First-principles data

When tetragonal LaTeSe₂O (space group P4/nmm, #129) (biaxially strained by +2.25% in the (001) plane) is calculated with r2SCAN, the V/N is 24.7 Å^3/atom.
When C$_{20}$H$_{16}$Br$_2$ (space group P-1) is calculated with r2SCAN+D4, the harmonic mean of the directional hole effective masses is 4.944 m0.
When scandium fluoride (ScF$_3$) (space group P6$_3$/mmc) is calculated with r2SCAN, the V/N is 9.9 Å^3/atom. Experimentally, ScF3 (Pm-3m) has a volume of 16.15 Å³/atom (300 K, diffraction).
When TiNi$_3$SiGe (space group P-6m2) (at 6 GPa) is calculated with LAK, the density of electronic states g(E) within roughly 0.2 eV on either side of the Fermi level is 0.632 states/eV per atom.
We ran r2SCAN on NbRuCoGa (space group F-43m) and found that its density of electronic states g(E) within roughly 0.2 eV on either side of the Fermi level is 0.384 states/eV per atom, its ⟨v$_F$⟩ is 3.435 10⁵ m/s, its spin polarization near E$_F$ is 96.76 %, its isotropic shear modulus μ (Hill approximation) is 77.84 GPa, its isotropic Young's modulus in the Voigt–Reuss–Hill (VRH) scheme is 208.6 GPa and its elastic stiffness c11 is 277.0 GPa.
When Mn$_3$Sn (space group Fm-3m) is calculated with rVV10 (remark: not the ground state; doubtful), the density of electronic states g(E) within roughly 0.2 eV on either side of the Fermi level is 0.792 states/eV per atom, the ⟨v$_F$⟩ is 1.641 10⁵ m/s, the spin polarization near E$_F$ is 97.10 %, the largest atomic spin magnetic moment is 3.021 μ_B, the magnetocrystalline anisotropy energy (positive for an easy axis) is 0.000 meV per atom and the K$_u$ is 0.000 MJ/m³. When Mn3Sn (phase not stated) is measured, the ordered moment is 3 μB (for Mn, approximate, non-collinear 120 degree order).
When K$_2$CuAgHf$_2$S$_6$ (space group Amm2) is calculated with PBEsol, the ΔE$_f$ is -1.25 eV/atom.
When Zr$_2$Ti$_2$CrN$_5$ (space group Cm) (spins up-up-down) is calculated with sX-LDA, the net magnetization is 0.08 Bohr magnetons per atom.
We ran EAM (force field) on Fe$_3$Co$_4$Ni$_5$ (space group Pmm2) and found that its V/N is 11.2 Å^3/atom.
When CrHfCN (space group Imma) is calculated with r2SCAN, the net magnetization is 0.68 Bohr magnetons per atom.
When Rb$_2$PdNiH$_6$ (space group P-3m1) is calculated with PBEsol, the ΔE$_f$ is -0.25 eV/atom.
When Ni$_2$CoCuIn$_2$ (space group P3m1) is calculated with vdW-DF2, the density of electronic states g(E) within roughly 0.2 eV on either side of the Fermi level is 0.626 states/eV per atom, the spin polarization near E$_F$ is -3.50 % and the largest atomic spin magnetic moment is 0.506 μ_B.
We ran optPBE-vdW on Hf2ReMn3 (space group R-3m) and found that its V/N is 15.1 Å^3/atom.
We ran AM05 on Au$_2$CoSn (space group F-43m) and found that its density of electronic states g(E) within roughly 0.2 eV on either side of the Fermi level is 0.891 states/eV per atom, its ⟨v$_F$⟩ is 3.265 10⁵ m/s, its spin polarization near E$_F$ is -61.88 % and its largest atomic spin magnetic moment is 1.371 μ_B.
When ScTi5N6 (space group C2/m) is calculated with WC (remark: doubtful: it includes the strain energy of another functional's geometry), the ΔE$_f$ is -2.19 eV/atom.
We ran HSE06 on InGeSb (space group R3m) and found that its calculated band gap E$_g$ is 0.00 eV.
We ran r2SCAN on La$_2$Pt$_2$Pd$_2$P$_3$ (space group I-4m2) and found that its density is 9.512 g/cm³, its avg. NN distance r$_{NN}$ is 2.570 Å, its cell length a is 4.189 Å, its lattice parameter c is 19.38 Å and its mean La-site bond distance (CN = 15) is 3.220 Å.
When CrPt4Ni3 (space group I4/mmm) (-2.4% uniaxial strain along [001]) is calculated with LDA, the net magnetization is 0.09 Bohr magnetons per atom.
We ran HSE06 on LiCa$_2$AgCl$_6$ (space group R3) (+1% biaxial strain in the (0001) plane) and found that its cell length a is 6.890 Å, its lattice parameter c is 18.45 Å, its density is 2.677 g/cm³, its avg. NN distance r$_{NN}$ is 2.622 Å, its minimum distance from Cl to its nearest neighbors is 2.532 Å and its maximum first-shell bond length around chlorine is 3.048 Å.
We ran AM05 on MgSc$_2$N (space group P6$_3$/mmc) (+3% biaxial strain in the (0001) plane) and found that its calculated band gap E$_g$ is 0.00 eV.
When U$_2$Co$_3$Si (space group P6$_3$/mmc) (+3.6% biaxial strain in the (0001) plane) is calculated with PBEsol, the cell length a is 5.218 Å, the lattice parameter c is 7.245 Å, the density is 13.23 g/cm³, the avg. NN distance r$_{NN}$ is 2.454 Å, the minimum distance from Co to its nearest neighbors is 2.363 Å and the maximum first-shell bond length around cobalt is 2.923 Å. In the lab, unstrained U2Co3Si (MgZn2 type, P63/mmc) shows a = 5.139, c = 7.585 Å.
We ran MACE-MPA-0 (machine-learned potential) on CaPb2 (space group R-3m) and found that its V/N is 35.2 Å^3/atom.
When strontium hafnium ruthenium oxide (Sr₂HfRuO₆) (space group C2/m) (at a pressure of 10 GPa) is calculated with vdW-DF-cx, the density of electronic states g(E) within roughly 0.2 eV on either side of the Fermi level is 0.274 states/eV per atom, the spin polarization near E$_F$ is -88.39 % and the largest atomic spin magnetic moment is 1.323 μ_B.
We ran r2SCAN on Sr3RuFe2O9 (space group P-3m1) (-1% biaxial strain in the (11-20) plane) and found that its cell length a is 5.466 Å, its lattice parameter c is 6.684 Å, its density is 5.903 g/cm³, its avg. NN distance r$_{NN}$ is 2.088 Å, its minimum distance from Sr to its nearest neighbors is 2.720 Å and its maximum first-shell bond length around strontium is 2.766 Å.
We ran r2SCAN+rVV10 on NbCuAl (space group Imma) (on the lattice of ZrCuAl) and found that its density of electronic states g(E) within roughly 0.2 eV on either side of the Fermi level is 0.549 states/eV per atom.
We ran r2SCAN on ScAg$_3$As$_2$O$_8$ (space group C2/m) (+2.4% biaxial strain in the (100) plane, other dimensions held) and found that its effective mass of electrons is 0.38 m0.
We ran PET-MAD-S 1.6 (machine-learned potential) on TaPt$_6$Ge (space group P4/mmm) (remark: without LO-TO splitting) and found that its maximum zone-center phonon frequency (no LO-TO splitting) is 171 cm-1.
When Ta3Hf4 (space group I4/mmm) is calculated with MACE-MPA-0 (machine-learned potential), the isotropic shear modulus μ (Hill approximation) is 29.79 GPa, the isotropic Young's modulus in the Voigt–Reuss–Hill (VRH) scheme is 82.84 GPa, the elastic stiffness c11 is 151.5 GPa, the elastic stiffness c12 is 136.0 GPa, the elastic stiffness c13 is 106.9 GPa and the elastic stiffness c33 is 143.2 GPa.
We ran r2SCAN on MgPt$_2$Al (space group P4/mmm) (+1% uniaxial strain along [001], other dimensions held) and found that its avg. NN distance r$_{NN}$ is 2.668 Å, its minimum distance from Mg to its nearest neighbors is 2.844 Å and its maximum first-shell bond length around magnesium is 2.907 Å.
When face-centered cubic argon is calculated with HSE06+D3, the calculated band gap E$_g$ is 10.20 eV. Measurements on it find a band gap of 13.85 eV (solid, exciton series limit, solidified gas, electron energy loss).
When RbBaHgBi (space group F-43m) is calculated with PET-MAD-S 1.6 (machine-learned potential), the ΔE$_f$ is -0.73 eV/atom.
We ran PBEsol on KHSe (space group Cc) and found that its ΔE$_f$ is -0.64 eV/atom. Experimentally, KHSe (R-3m) has a formation enthalpy of -35.9 kcal/mol (298 K).